Computed values

| Crystal | Space group | System | Method | Remark | Maximum zone-center phonon frequency (no LO-TO splitting) [cm⁻¹] | expt. |
|---|---|---|---|---|---|---|
| rock-salt yttrium monoarsenide | Fm-3m | - | revTPSS | without LO-TO splitting | 186 | - |
| Sn2SSe | R-3m | -1.5% isotropic strain within the (11-20) plane | PET-OMat-S (machine-learned potential) | without LO-TO splitting | 176 | - |
| SnGeTe2 | R-3m | +3.6% (0001) biaxial strain, out-of-plane dimension fixed | GGA-PBEsol | without LO-TO splitting | 126 | - |
| SiGe7 | Amm2 | +2% [010] uniaxial strain, lateral dimensions fixed | PET-MAD-S 1.6 (machine-learned potential) | without LO-TO splitting | 373 | - |
| HgZnSSe | P3m1 | - | r²SCAN | without LO-TO splitting | 314 | - |
| GeSi3 | R3m | - | GFN1-xTB (tight binding) | without LO-TO splitting | 443 | Si0.75Ge0.25 (diamond-type random alloy, Fd-3m): highest zone-centre phonon 502 cm⁻¹ (film, 300 K, Raman scattering) |
| galena (lead monosulfide) | Fm-3m | +1.5% isotropic strain within the (001) plane | optB86b-vdW | without LO-TO splitting | 74 | unstrained PbS (Fm-3m): highest zone-centre phonon 65 cm⁻¹ (at 300 K) |
| rhombohedral potassium metaniobate | R3m | - | revPBE | without LO-TO splitting | 591 | highest zone-centre phonon 600 cm⁻¹ (A1(TO) frequency) |